compound & space group & case & method & remark & result & observed \\
\hline
tetragonal YSi$_2$TaO$_8$ & I-4m2, No. 119 & shear strain of +3% between the [001] and [110] directions & HSE06@PBE & - & calculated energy band gap 5.5 eV & - \\
alpha-quartz SiO$_2$ & P3$_2$21, No. 154 & +1% uniaxial strain parallel to [0001] & DFT (PBEsol) & - & unit-cell edge length a 4.953 Å; c-axis length 5.507 Å; theoretical density 2.558 g cm⁻³; avg. NN distance r$_{NN}$ 1.621 Å; minimum first-shell distance around O 1.621 Å; maximum distance from O to its first-shell neighbors 1.625 Å & unstrained SiO2 (P3121): a = 4.921, c = 5.416 Å (diffraction); unstrained SiO2 (β-quartz (low-temperature, trigonal), P3121): density 2.65 g/cm³ (298 K) \\
orthorhombic TiTaSiGe & Pmm2, No. 25 & +1.6% (010) biaxial strain, out-of-plane dimension fixed & DFT (PBE) & - & near-Fermi-level density of states (DOS, window half-width ≈ 0.2 eV) 0.516 states/eV per atom & - \\
monoclinic intermetallic CsYCd$_8$ & C2/m, No. 12 & - & PET-OMat-S (machine-learned potential) & - & average volume per atom 34 Å³/atom & - \\
Zn2SO4 & P2/c & - & DFT (PBE) & - & average volume per atom 15 Å³/atom & - \\
orthorhombic niobium molybdenum nitride NbMoN$_2$ & Pmm2, No. 25 & - & DFT (LDA) & - & near-Fermi-level density of states (DOS, window half-width ≈ 0.2 eV) 0.391 states/eV per atom & - \\
hexagonal hafnium platinum silicide HfPt$_6$Si$_6$ & P6/mmm, No. 191 & at a pressure of 2.5 GPa & DFT (PBEsol) & - & calculated energy band gap 0.0 eV & - \\
alpha-NiS & P6$_3$/mmc, No. 194 & +3.6% (0001) biaxial strain, out-of-plane dimension fixed & MACE-MPA-0 (machine-learned potential) & - & strain energy 28.21 meV/atom; average in-plane normal stress (+ tensile, − compressive) 8.605 GPa & - \\
tetragonal gallium aluminum phosphide GaAlP$_2$ & P-4m2, No. 115 & - & PET-OMAD-S (machine-learned potential) & - & average volume per atom 20 Å³/atom & - \\
monoclinic hafnium zirconium titanium nitride Hf$_2$ZrTiN$_4$ & P2/m, No. 10 & under biaxial strain of +2% in the (001) plane & LAK & - & near-Fermi-level density of states (DOS, window half-width ≈ 0.2 eV) 0.389 states/eV per atom; strain energy 13.72 meV/atom; average in-plane normal stress (+ tensile, − compressive) 9.410 GPa & - \\
trigonal ZnSiN$_2$ & P3m1, No. 156 & - & DFT (PBE) & - & average volume per atom 11 Å³/atom & - \\
hexagonal SnSiC$_2$ & P6$_3$mc, No. 186 & -1.5% uniaxial strain parallel to [0001] & DFT (LDA) & doubtful: it includes the strain energy of another functional's geometry & strain energy -3.098 meV/atom & - \\
Sc2InGaN4 & P21/m & - & PBE0 & - & calculated E$_g$^dir 3.324 eV & - \\
trigonal intermetallic AuCuPdSn & P3m1, No. 156 & - & DFT (PBE) & doubtful: it includes the strain energy of another functional's geometry & E$_f$ 0.0 eV/atom & - \\
GaAl2As3 & Imm2 & at 1.5 GPa & DFT (LDA) & - & average volume per atom 22 Å³/atom & - \\
Ba-I & - & - & CHGNet 0.3.0 (machine-learned potential) & - & average volume per atom 64 Å³/atom & volume 63.44 Å³/atom (300 K, diffraction) \\
body-centered cubic Ag & - & - & CHGNet 0.3.0 (machine-learned potential) & - & average volume per atom 18 Å³/atom & Ag (Fm-3m): volume 17.06 Å³/atom (diffraction) \\
TaWS$_2$Se$_2$ & - & 2D slab & DFT (r2SCAN) & - & near-Fermi-level density of states (DOS, window half-width ≈ 0.2 eV) 0.392 states/eV per atom & - \\
monoclinic SnHfSi$_2$O$_8$ & Pm, No. 6 & Pm site ordering, fraction of unlike pairs = 22% & MACE-MPA-0 (machine-learned potential) & - & average volume per atom 10 Å³/atom & - \\
monoclinic ZnSnSi$_2$O$_7$ & C2, No. 5 & - & MACE-MPA-0 (machine-learned potential) & - & average volume per atom 12 Å³/atom & - \\
trigonal intermetallic MnNi$_4$Co$_5$ & P3m1, No. 156 & -1.5% uniaxial strain parallel to [1-100] & PET-OMat-S (machine-learned potential) & - & average volume per atom 11 Å³/atom & - \\
orthorhombic ruthenium niobium oxide RuNbO$_4$ & Cmmm, No. 65 & in the VNbO$_4$ lattice & rSCAN & - & near-Fermi-level density of states (DOS, window half-width ≈ 0.2 eV) 0.383 states/eV per atom; spin polarization around the Fermi energy -61.58 %; largest atomic spin magnetic moment 1.008 μB & - \\
rhombohedral Sb$_2$Te$_3$ & R-3m, No. 166 & - & DFT (LDA) & doubtful: it includes the strain energy of another functional's geometry & E$_f$ -0.1 eV/atom & formation enthalpy -56.5 kJ/mol (rhombohedral, 298 K) \\
monoclinic niobium vanadium oxide NbVO$_5$ & Cm, No. 8 & under biaxial strain of -1.2% in the (001) plane & DFT (PBEsol) & - & strain energy 4.215 meV/atom; average in-plane normal stress (+ tensile, − compressive) -4.084 GPa & - \\
monoclinic cadmium manganese telluride CdMnTe$_2$ & Cm, No. 8 & - & DFT (PBE) & - & largest atomic spin magnetic moment 4.660 μB & - \\
hexagonal intermetallic Fe$_2$Mo & P6$_3$/mmc, No. 194 & under biaxial strain of +1% in the (10-10) plane & DFT (PBEsol) & doubtful & average volume per atom 12 Å³/atom & - \\
rhombohedral Pb$_2$Si$_3$C$_2$Ge$_3$ & R3m, No. 160 & - & SCAN & - & near-Fermi-level density of states (DOS, window half-width ≈ 0.2 eV) 0.196 states/eV per atom & - \\
monoclinic lithium niobium oxide LiNbO$_3$ & C2/m, No. 12 & - & DFT (PBE) & - & theoretical density 3.905 g cm⁻³; avg. NN distance r$_{NN}$ 1.973 Å; unit-cell edge length a 5.085 Å; b-axis lattice constant 9.755 Å; c-axis length 5.144 Å; conventional unit cell angle β 99.69 ° & LiNbO3 (R3c): density 4.64 g/cm³ (298 K) \\
tetragonal lead chloride PbCl$_2$ & P4$_2$/mnm, No. 136 & - & LAK & - & direction-averaged hole mass m$_h$ (harmonic mean) 1.451 m_0 & - \\
Ca2FeMoO6 & P21/c & - & DFT (r2SCAN) & - & net spin moment 0.0 μB/atom & saturation moment per atom 0.37 μB (monoclinic double perovskite, ceramic, SQUID magnetometry) \\
orthorhombic NaCoS$_2$O$_8$ & Pnnm, No. 58 & - & PBE+U & - & net spin moment 0.2 μB/atom & - \\
rhombohedral indium aluminum phosphide In$_5$Al$_3$P$_8$ & R3m, No. 160 & R3m site ordering, fraction of unlike pairs = 38% & DFT (PBEsol) & - & average volume per atom 23 Å³/atom & - \\